At the MACE-MPA-0 (machine-learned potential) level, NaCl-type SnSb (uniaxial [001] strain of -0.5%) (remark: without LO-TO splitting) shows a highest phonon wavenumber at q = 0 (without LO–TO splitting) of 66 1/cm.
According to PET-MAD-S 1.6 (machine-learned potential), Ta5TiC6 (C2/m) (remark: without LO-TO splitting) has a highest phonon wavenumber at q = 0 (without LO–TO splitting) of 650 1/cm.
At the PBEsol level, α-cristobalite SiO2 (P41212) (+2.4% uniaxial strain along [100], other dimensions held) (remark: without LO-TO splitting) shows a highest phonon wavenumber at q = 0 (without LO–TO splitting) of 1195 1/cm. In the lab, unstrained SiO2 (P41212) shows a highest zone-centre phonon of 1196 cm⁻¹ (powder, infrared spectroscopy).
At the PBEsol level, cubic BaSnO3 (Pm-3m) (under uniaxial strain of +1% in the [111] direction, other dimensions fixed) (remark: without LO-TO splitting) shows a highest phonon wavenumber at q = 0 (without LO–TO splitting) of 599 1/cm. Experimentally, BaSnO3 (cubic perovskite, Pm-3m) has a highest zone-centre phonon of 723 cm⁻¹ (single crystal, LO3 mode, flux-grown, far-IR spectroscopy).
According to PW91, wurtzite AlN (P63mc) (remark: without LO-TO splitting) has a highest phonon wavenumber at q = 0 (without LO–TO splitting) of 710 1/cm. As measured, AlN (F-43m) has a highest zone-centre phonon of 646 cm⁻¹ (film, infrared spectroscopic ellipsometry).
At the PBEsol level, wurtzite GaP (P63mc) (+1% uniaxial strain along [11-20]) (remark: without LO-TO splitting) shows a highest phonon wavenumber at q = 0 (without LO–TO splitting) of 365 1/cm. In the lab, unstrained GaP (F-43m) shows a highest zone-centre phonon of 364.2 cm⁻¹ (far-infrared ellipsometry).
At the r2SCAN level, In2GaAlP4 (Cm) ((001) biaxial strain, ε∥ = -3%, ε⊥ = 0) (remark: without LO-TO splitting) shows a highest phonon wavenumber at q = 0 (without LO–TO splitting) of 469 1/cm.
According to PET-MAD-S 1.6 (machine-learned potential), B20 CoSi (P213) (-3% biaxial strain in the (001) plane, other dimensions held) (remark: without LO-TO splitting) has a highest phonon wavenumber at q = 0 (without LO–TO splitting) of 495 1/cm. When unstrained CoSi (P213) is measured, the highest zone-centre phonon is 420 cm⁻¹ (single crystal, infrared reflectivity).
At the PBE level, KAgO (F-43m) (remark: without LO-TO splitting) shows a highest phonon wavenumber at q = 0 (without LO–TO splitting) of 226 1/cm.
At the r2SCAN level, Nb2CGa MAX phase (remark: without LO-TO splitting) shows a highest phonon wavenumber at q = 0 (without LO–TO splitting) of 632 1/cm.
At the MACE-MPA-0 (machine-learned potential) level, 3C-SiC (uniaxial [001] strain of +2%) (remark: without LO-TO splitting) shows a highest phonon wavenumber at q = 0 (without LO–TO splitting) of 738 1/cm. When unstrained SiC (3C (zinc blende), F-43m) is measured, the highest zone-centre phonon is 797.5 cm⁻¹ (292 K, FTIR reflectance).
According to PBEsol, beta-Ge3N4 (P63/m) ((0001) biaxial strain, ε = -1.2%) (remark: without LO-TO splitting) has a highest phonon wavenumber at q = 0 (without LO–TO splitting) of 908 1/cm. When unstrained Ge3N4 (Fd-3m) is measured, the highest zone-centre phonon is 856 cm⁻¹ (powder, Raman spectroscopy).
According to PET-OMAD-S (machine-learned potential), ScAlN2 (P-6m2) (remark: without LO-TO splitting) has a highest phonon wavenumber at q = 0 (without LO–TO splitting) of 673 1/cm.
According to PBEsol, CaSrSn2O6 (P4/mmm) (under 12 GPa pressure) (remark: without LO-TO splitting) has a highest phonon wavenumber at q = 0 (without LO–TO splitting) of 899 1/cm.
At the PET-MAD-S 1.6+D3(BJ) (machine-learned potential) level, ScInN2 (Pna21) (remark: without LO-TO splitting) shows a highest phonon wavenumber at q = 0 (without LO–TO splitting) of 614 1/cm.
According to MACE-MPA-0 (machine-learned potential), KAlHf2O6 (Fm-3m) (remark: without LO-TO splitting) has a highest phonon wavenumber at q = 0 (without LO–TO splitting) of 844 1/cm.